DFT results

According to DD-r2SCANH, Te2O2I7F in P1 has a computed E_g^dir of 2.288 eV.

According to HSE12, Lu6As2PSb3 in C2/m, no. 12 has a mean atomic volume of 25.3 Å³/atom.

At the WC level, NbTiSi in I4/mmm, no. 139 (keeping the HfTiSi lattice) shows an electronic density of states near the Fermi level (within about 0.2 eV) of 0.765 states/eV per atom.

According to GGA-PBEsol, ZrRhAu2 in P4/mmm, no. 123 has an electronic density of states near the Fermi level (within about 0.2 eV) of 1.041 states/eV per atom and an average band velocity magnitude at E_F of 2.348 10⁵ m/s.

At the r²SCAN level, Ti4NO in P2/m, no. 10 shows a bulk modulus of 197 GPa.

At the SevenNet-0+D3(BJ) (machine-learned potential) level, carbon dioxide in P42/mnm, no. 136 (at 4 GPa) shows a mean atomic volume of 11.2 Å³/atom. In the lab, CO2 (Pa-3) at ambient pressure shows a volume of 14.82 Å³/atom (150 K, diffraction).

At the r²SCAN level, LiNbF6 in C2/m shows a mean atomic volume of 14.1 Å³/atom.

At the r²SCAN level, TaWRu3 in Cmcm, no. 63 shows a calculated density of 14.53 g/cc, a nearest-neighbor distance averaged over all atoms of 2.579 Å, a cell parameter a of 4.501 Å, a length of lattice vector b of 15.09 Å, a lattice parameter c of 4.498 Å and a ⟨d_NN⟩ (W site, 14-fold coordination) of 2.883 Å.